DFT results

Crystal	Space group	System	Theory	Remark	Result	lab value
MgPt3O6	Cmmm	-	the RPA on formation and cohesion (on r2SCAN's orbitals)	-	formation energy in the random phase approximation -1.06 eV atom⁻¹; atomisation energy per atom within the random phase approximation (RPA) 4.35 eV atom⁻¹	-
BaSr2Mn4Hg2As4	Cmmm, orthorhombic	-	DFT (r2SCAN)	-	formation enthalpy -0.83 eV atom⁻¹	-
Ca4P2Te	I-42d, tetragonal	-	derived from diffusion Monte Carlo on cohesion (with LDA's fixed nodes) and from the RPA on formation and cohesion (on r2SCAN's orbitals)	-	RPA underestimate of E_coh 0.21 eV atom⁻¹	-
CaPd3Ti4O12	Im-3, cubic	(310) slab	DFT (r2SCAN)	may be polar	E_surf 1.33 J/m2	-
Li2Fe2Os2O9	P-3c1	(10-10) surface	DFT (r2SCAN)	-	E_surf 1.03 J/m2	-
SmFe4Al8	P1	-	DFT (r2SCAN)	-	formation enthalpy -0.33 eV atom⁻¹	-
LiFeP2O7	P1	-	r2SCAN+U	the magnetic order is undecided	largest local moment 3.47 μ_B; volume magnetization μ0M 0.37 T; FM stabilisation energy against the most favourable competing order -1 meV per magnetic atom	LiFeP2O7 (P21): ordered moment = 4.6 μB (for Fe, at 1.5 K)
SrNi3B3	P-1, triclinic	-	DFT (r2SCAN)	-	calculated electronic band gap 0.00 eV	-
MgB2O4	Pccn, orthorhombic	-	DFT (r2SCAN)	-	crystal density 2.88 g cm⁻³; energy above the convex hull of competing phases 17 meV atom⁻¹; cohesive energy 6.38 eV atom⁻¹	-
La2SnO5	P-3m1, trigonal	-	r2SCAN+rVV10	-	magnetic moment 0.00 μB per atom	-
ZrSeF2	Pnma	-	r2SCAN+rVV10	-	cell volume per atom 17.8 Å³/atom	-
Ti2CrMn2C2	I4/mmm, tetragonal	-	DFT (r2SCAN)	-	magnetic moment 0.50 μB per atom	-
Ti2Fe3Al	Cmcm, orthorhombic	double counting: fixed, bands: pbesol, kelvin: 600	PBEsol+DMFT at 600 K with a fixed double counting, paramagnetic	-	DMFT bandgap Eg in the PM phase 0.0 eV; correlation-induced mass enhancement calculated with DMFT 2.30; Sommerfeld coefficient γ per formula unit from DMFT 68.3 mJ/(mol K²); largest persistent on-site moment along one axis in the paramagnetic DMFT solution 0.91 μ_B; maximum DMFT instantaneous local moment √⟨m_z²⟩ 1.98 μ_B	-
NiCoMnMo4B7N7SeS7Br3Cl3	P-3	(0001) surface	r2SCAN+rVV10	-	ionization potential (IP) 6.01 eV	-
Sr2YAlO5	Pbcm	-	r2SCAN+rVV10	-	magnetic moment 0.00 μB per atom	-
CoIBr	Cc	-	a study of an altermagnet's splitting in HSE06 (with r2SCAN+U's k-mesh correction)	from a coarse k-mesh	HSE06-calculated average altermagnetic (AM) splitting of opposite-spin bands 0.066 eV	-
BeV2O6	P3_212, trigonal	(10-11) slab	DFT (r2SCAN)	perhaps lowered by a distortion	E_surf 0.70 J/m2	-
Ru2AgGe	P-1, triclinic	-	DFT (r2SCAN)	-	formation enthalpy -0.04 eV atom⁻¹	-
NiAlAsSe	P3m1	-	r2SCAN+rVV10	-	cell volume per atom 17.9 Å³/atom	-
ScVO(PO4)	C2/c	-	r2SCAN+U	-	magnetic moment 0.00 μB per atom	-
Fe2RuGe7	I4/mmm, tetragonal	(310) slab	DFT (r2SCAN)	-	E_surf 1.13 J/m2	-
Sc3AsSe6	P-1, triclinic	-	r2SCAN+rVV10	-	crystal density 4.64 g cm⁻³; energy above the convex hull of competing phases 5 meV atom⁻¹; cohesive energy 4.70 eV atom⁻¹	-
ScVN2	R-3m, rhombohedral	-	DFT (r2SCAN)	-	K0 240 GPa	-
Cu2NiGeS4	Fmm2	-	DFT (r2SCAN)	-	formation enthalpy -0.43 eV atom⁻¹	-
Sc2Ti3Be2B8N2	P-3m1, trigonal	-	DFT (PBEsol)	-	magnetic moment 0.00 μB per atom	-
Ca3SbP	R3c, rhombohedral	-	DFT (r2SCAN)	-	formation enthalpy -1.26 eV atom⁻¹	-
PtGaAlO5	P-1, triclinic	-	DFT (r2SCAN)	-	crystal density 7.19 g cm⁻³; energy above the convex hull of competing phases 61 meV atom⁻¹; cohesive energy 5.15 eV atom⁻¹	-
MgTe	F-43m	type: rock salt	derived from the RPA on a second structure type (on r2SCAN's orbitals)	-	absolute RPA energy difference from the rock-salt structure 50 meV atom⁻¹	-
SrMn2Co2Al2Ge2	P4mm	-	revTPSS	-	cell volume per atom 14.9 Å³/atom	-
TiP2	C2/m, monoclinic	spin-paired calculation	r2SCAN+rVV10	-	formation enthalpy -0.73 eV atom⁻¹	-
Lu2VO5	P2_12_12_1, orthorhombic	-	r2SCAN+U	-	calculated minimum direct energy gap 1.21 eV	-
ZrNbAl	Cm, monoclinic	spin-paired calculation	DFT (r2SCAN)	-	formation enthalpy -0.37 eV atom⁻¹	-